Computed values

crystal, space group, system, expt., method, remark, result
ordered Cd0.5Zn0.5SiO3, R3, +4.5% isotropic strain within the (0001) plane, -, r2SCAN meta-GGA, -, volume 10.4 A^3/atom
SnGe6Pb, Pm, -1% isotropic strain within the (100) plane, -, GGA-PBE, -, total energy per atom referenced to zero strain 2.158 meV/atom; half-trace of the in-plane stress tensor (compression negative) -1.105 GPa
Mn-Co compound MnCo3, Pm-3m, -, -, GGA-PBEsol, -, density of states N(E) averaged over approximately EF ± 0.2 eV 1.371 states/eV per atom; avg. Fermi velocity vF 2.776 10⁵ m/s; spin polarisation in the vicinity of the Fermi level 34.40 %; GH 167.9 GPa; Young's modulus (Voigt–Reuss–Hill average) 387.9 GPa; elastic stiffness coefficient c11 331.4 GPa
Cu-In-Sn compound Cu6InSn, Pmm2, -, -, r2SCAN meta-GGA, -, density of states N(E) averaged over approximately EF ± 0.2 eV 0.332 states/eV per atom
cubic pyrochlore Ca2Ta2O7, -, -, volume = 12.67 Å³/atom (diffraction), CHGNet 0.3.0 (machine-learned potential), -, volume 13.3 A^3/atom
thallium tin lead iodide Tl2SnPbI6, P4/mmm, -, -, PET-MAD-S 1.6 (machine-learned potential), -, volume 47.7 A^3/atom
ordered Hf0.5Zr0.5Se2, I-4m2, uniaxial [001] strain of -1.5%, -, GGA-PBEsol, -, volume 25.0 A^3/atom
SnSSe, -, 2D sheet, -, r2SCAN meta-GGA, -, computed band gap 1.22 eV
CoNi3, R-3m, +1.5% biaxial strain in the (0001) plane, -, GGA-PBEsol, -, lattice strain Δd/d0 of the (0001) planes -0.816 %
ReMoO6, P6/mmm, -, -, r2SCAN meta-GGA, -, density of states N(E) averaged over approximately EF ± 0.4 eV 0.230 states/eV per atom
D03 Fe3Ga, Fm-3m, -, -, MS2, -, net magnetization 1.64 μ_B/atom
thallium bismuth fluoride Tl3BiF6, Fm-3m, -, -, GGA-PBEsol, doubtful: it includes the strain energy of another functional's geometry, formation energy -1.90 eV atom⁻¹
Ga3NO3, P63/m, -2.4% biaxial strain in the (10-10) plane, -, GGA-PBEsol, -, lattice parameter c 3.035 Å; ρ_calc 5.048 g cm⁻³; ⟨dNN⟩ 1.842 Å; shortest bond length from Ga to its first coordination sphere 1.819 Å; d_max from Ga to its first coordination shell 1.893 Å; lattice strain Δd/d0 of the (10-10) planes 2.391 %
zirconium vanadium niobium nitride ZrV2Nb2N5, Imm2, -, -, GGA-PBE, -, formation energy -1.11 eV atom⁻¹
lutetium bismuth aluminum oxide LuBiAl2O6, R3, -2.4% isotropic strain within the (0001) plane, -, GGA-PBE, -, lattice strain Δd/d0 of the (0001) planes 1.499 %
Ge3Si, P-6m2, +1% uniaxial strain along [0001], -, r2SCAN meta-GGA, -, volume 22.2 A^3/atom
gold oxide AuO2, Cmcm, -, -, MACE-MPA-0 (machine-learned potential), doubtful: it includes the strain energy of another functional's geometry, formation energy 0.14 eV atom⁻¹
Pt-Co-Ni compound Pt2Co3Ni3, P4mm, -, -, GGA-PBEsol, -, ρ_calc 13.20 g cm⁻³; ⟨dNN⟩ 2.533 Å; a-axis lattice constant 3.599 Å; lattice parameter c 7.214 Å; average distance from the Pt site to its 12 nearest neighbors 2.547 Å
ordered Al1.5Ga0.5O3, R-3, +1% isotropic strain within the (0001) plane, -, GGA-PBEsol, -, orientationally averaged effective hole mass (harmonic average) 1.786 m₀; total energy per atom referenced to zero strain 2.694 meV/atom; half-trace of the in-plane stress tensor (compression negative) 5.187 GPa
lithium zinc titanium hydride Li2ZnTiH8, P-1, uniaxial [001] strain of +1.5%, -, PET-OMat-S (machine-learned potential), doubtful: it relaxed to a cell whose proportions differ from the given one's by over 8%, volume 9.6 A^3/atom
magnesium scandium niobium oxide Mg2ScNbO6, P4/mmm, -, -, r2SCAN meta-GGA, -, ρ_calc 3.746 g cm⁻³; ⟨dNN⟩ 2.070 Å; a-axis lattice constant 3.950 Å; lattice parameter c 8.025 Å; average distance from the Mg site to its 4 nearest neighbors 2.474 Å
PdNiGeSi, Pm, uniaxial [100] strain of +1.6%, -, GGA-PBEsol, -, computed band gap 0.00 eV
MoPt2-type VPt2, Immm, -, -, GGA-PBE, -, lowest ω_opt(Γ) (< 0 if imaginary) 98.39 cm-1
PtHgSe2, C2/m, -, -, GGA-PBE, -, electron effective mass m* 0.25 m₀
ordered In0.25Ga0.25Al0.5P, Pm, -, -, GGA-PBE, -, formation energy -0.46 eV atom⁻¹
VWSe2Te2, P-6m2, on the lattice of TaWSe2Te2, -, GGA-PBE, -, density of states N(E) averaged over approximately EF ± 0.2 eV 0.315 states/eV per atom; spin polarisation in the vicinity of the Fermi level -13.81 %; largest on-site spin moment 1.306 μ_B
SnGeGaSb3Te8, Pm, uniaxial [010] strain of -2.4%, -, PBE+D3(BJ), doubtful, total energy per atom referenced to zero strain 2.504 meV/atom
cubic perovskite BaSnO3, -, uniaxial [001] strain of +1%, "unstrained BaSnO3 (perovskite, Pm-3m): band gap = 3.1 eV", GW (G0W0 from PBE), -, computed band gap 1.90 eV
Cd5BeS3Se3, P3m1, -, -, HSE06 hybrid DFT, -, "computed direct gap Eg,dir 1.693 eV"
WSeTe, P-6m2, -, -, PET-MAD-S 1.6+D3(BJ) (machine-learned potential), -, K0 39 GPa
WOS, Cmmm, -, -, optB86b-vdW, -, density of states N(E) averaged over approximately EF ± 0.2 eV 0.368 states/eV per atom
α-SnSe, -, uniaxial [100] strain of +1.5%, "unstrained SnSe (orthorhombic, distorted NaCl, Pnma): hole mass = 0.15 m_e", LAK, doubtful, orientationally averaged effective hole mass (harmonic average) 0.247 m₀